Simulation summary

[PET-OMAD-S (machine-learned potential)] Cu2GaBS4 [I-4]: atomic volume = 15.9 Å^3/atom
[PBEsol+D3] Ba2Sr2Bi2O [I4/mmm] (remark: doubtful: the cell and its end members may not have kept one structure): excess enthalpy over a mechanical mixture of I4/mmm Ba4Bi2O and I4/mmm Sr4Bi2O = 87.14 meV/atom
[DFT (PBEsol)] orthorhombic Hf2ZrTa3Ti6 [Cmmm, #65], on the lattice of Hf2ZrTa3Mn6: density of states N(E) averaged over approximately EF ± 0.4 eV = 1.341 states/eV per atom
[HISS] tetragonal Sr4SbBiO [I4mm, #107]: theoretical electronic band gap = 1.80 eV
[DFT (PBEsol)] GaAl2B2N5 [R3m], -0.75% biaxial strain in the (0001) plane (remark: without LO-TO splitting): highest optical phonon frequency at Γ = 1186 cm^-1
[HISS] RuNiZnGa [F-43m]: wavenumber of the lowest-lying optical phonon at the Brillouin zone centre (negative if imaginary) = 214.4 cm^-1
[TM] Cd3GeN [Pm-3m], on the lattice of Mg3GeN: density of states N(E) averaged over approximately EF ± 0.2 eV = 0.397 states/eV per atom
[r2SCAN+D3(BJ)] monoclinic MgHg2Cl6 [C2/m, #12]: theoretical electronic band gap = 2.77 eV
[PET-OMAD-S (machine-learned potential)] Rb2HCl [P4/mmm]: isotropic shear modulus μ (Hill approximation) = 8.95 GPa, Young's modulus (Voigt–Reuss–Hill average) = 22.15 GPa, highest Γ-point phonon frequency of the simulation cell = 457.7 cm^-1, excess enthalpy over a mechanical mixture of Fm-3m RbCl and Fm-3m RbH = 18.59 meV/atom, Poisson's ratio (Voigt–Reuss–Hill average) = 0.237, longitudinal sound speed in the polycrystalline material = 3.120 km/s
[vdW-DF3-opt2] 1T-PtS2 [P-3m1], +3.38% shear strain between [1-100] and [0001] (remark: doubtful: it relaxed to a cell whose proportions differ from the given one's by over 8%; without LO-TO splitting): highest optical phonon frequency at Γ = 329 cm^-1 [experiment: PtS2 (P-3m1): highest zone-centre phonon 343 cm⁻¹ (film, Raman)]
[DFT (PBEsol)] monoclinic Li3AlGa2O6 [C2/m, #12]: formation energy = -2.29 eV per atom
[DFT (PBEsol)] FrPtH2 [Cmcm] (remark: doubtful: the k-mesh, or the interpolation on it, may be too coarse): density of states N(E) averaged over approximately EF ± 0.2 eV = 0.163 states/eV per atom